Calculated properties

CdZnHfSc [P4mm], keeping the ScHfZnIn lattice; WC; density of states within about 0.2 eV of the Fermi energy: 0.819 states/eV per atom; average v_F: 3.130 10⁵ m/s
GeH [R-3m], keeping the SiH lattice; r2SCAN+D3(BJ); computed minimum vertical band gap: 2.007 eV
CaNiSiGe2 [I4mm], on the lattice of CaPtSiGe2; HSE; density of states within about 0.2 eV of the Fermi energy: 0.309 states/eV per atom
TaTiC2 [P-3m1]; GGA-PBEsol; phonon contribution to the basal-plane electrical resistivity at 300 K: 24.51 μΩ cm; phonon contribution to the c-axis resistivity at 300 K: 24.12 μΩ cm; electron-phonon coupling strength λ: 0.551; electron mean free path at 300 K: 5.949 nm
AlGaCaSe2S2 [P21], -0.8% (010) biaxial strain; GGA-PBEsol; strain-induced change in total energy: 1.024 meV atom⁻¹; average in-plane stress (σ_xx + σ_yy)/2 (tensile > 0): -0.849 GPa
ordered KNaS0.5Se0.5 [P4mm]; vdW-DF-cx; m_e*: 0.27 mₑ
PtZrSSe3 [P3m1], +2.25% (0001) biaxial strain; rVV10; density of states within about 0.2 eV of the Fermi energy: 0.145 states/eV per atom; strain-induced change in total energy: 10.40 meV atom⁻¹; average in-plane stress (σ_xx + σ_yy)/2 (tensile > 0): 3.077 GPa
InAg2Ca [P4/mmm]; GAM; compression modulus: 37 GPa
Ba4PtPd [C2/m]; optB88-vdW+U+SOC; density of states within about 0.2 eV of the Fermi energy: 0.469 states/eV per atom
lithium niobate-type ZnGeO3; r2SCANh (remark: doubtful: it includes the strain energy of another functional's geometry); ΔE (vs. R-3 phase): 64.10 meV atom⁻¹
YPt2In [Fm-3m]; HSE; computed band gap: 0.0 eV
SnGe3Te4 [R3m]; GGA-PBEsol; V/N: 28 Å^3/atom
ordered ScSi0.5Ge0.5S3 [R3], keeping the Sc2SiGeSe6 lattice; optPBE-vdW; computed minimum vertical band gap: 1.501 eV
HgLiCsSe2 [I-4m2]; PBEsol+D3(BJ); m_h* (harmonic average over directions): 0.302 mₑ
SrO2 [Cmcm], -2% uniaxial strain along [100]; r²SCAN; unit cell dimension a: 5.046 Å; cell length b: 8.390 Å; unit-cell parameter c: 4.895 Å; crystal density: 3.833 g/cm^3; average nearest-neighbor distance: 1.833 Å; d_min(O–first shell): 1.497 Å [expt.: unstrained SrO2 (tetragonal, I4/mmm): density 4.71 g/cm³ (X-ray density)]
BiRhHf [F-43m]; LDA; m_h* (harmonic average over directions): 0.265 mₑ; shear modulus (VRH average): 58.13 GPa; Young's modulus (Voigt–Reuss–Hill average): 154.4 GPa; c11: 227.6 GPa; c12: 111.3 GPa
Au3AsTe4 [I-42m]; GGA-PBEsol; V/N: 30 Å^3/atom
VTiN [P3m1]; MACE-MPA-0 (machine-learned potential); E_form: -1.1 eV/atom
ordered Ga0.2In0.8N [I-4m2]; revPBE0; computed minimum vertical band gap: 1.401 eV [expt.: Ga0.2In0.8N (alloy, P63mc): band gap 0.98 eV (film, 10 K, photoluminescence)]
PbCuCs2F6 [Fm-3m], keeping the Cs2AgPbF6 lattice; SevenNet-l3i5 (machine-learned potential) (remark: without LO-TO splitting); highest phonon wavenumber at q = 0 (without LO–TO splitting): 337 cm^-1
ordered Ba0.5Sr1.5Pd2Ag [C2]; AM05; density of states within about 0.4 eV of the Fermi energy: 0.382 states/eV per atom; mixing enthalpy with respect to Immm Sr2Pd2Ag and Immm Ba2Pd2Ag: 3.550 meV atom⁻¹
rock-salt SrO [Fm-3m], +2.25% uniaxial strain along [001]; rigid-ion Morse (force field); strain-induced change in total energy: 3.961 meV atom⁻¹; σ (uniaxial, tension positive): 3.164 GPa
InCuSc [P63/mmc]; HSE; c33: 114.8 GPa; c44: 49.55 GPa; VRH Poisson's ratio: 0.253; polycrystalline longitudinal elastic wave velocity v_l: 4.779 km/s; aggregate shear-wave velocity V_S: 2.749 km/s; elastic Debye temperature θ_D: 340.3 K
InCuTi2 [P4/mmm]; PET-OMat-S (machine-learned potential); E_form: -0.1 eV/atom
GaAl3Cr [R-3m]; HSE; compression modulus: 100 GPa
ordered BaMgSe0.5S1.5 [Pmm2]; optB88-vdW; V/N: 26 Å^3/atom
SnCuBa [P4/nmm], keeping the CaCuSn lattice; LDA; computed band gap: 0.0 eV
AuHg2GaS4 [I-42m]; GGA-PBEsol; V/N: 23 Å^3/atom
InYAgNaI6 [R3]; PET-OMat-S (machine-learned potential); elastic Debye temperature θ_D: 91.77 K
Zn2TaSi [P4/mmm]; HSE; c13: 119.2 GPa; c33: 160.8 GPa; c44: 75.47 GPa; VRH Poisson's ratio: 0.312; polycrystalline longitudinal elastic wave velocity v_l: 4.826 km/s; aggregate shear-wave velocity V_S: 2.521 km/s
Ga2Al2As3Bi [R3m]; GGA-PBEsol; E_form: -0.2 eV/atom
Au5Pd [Cmmm], keeping the NiAu5 lattice; HISS; density of states within about 0.2 eV of the Fermi energy: 0.213 states/eV per atom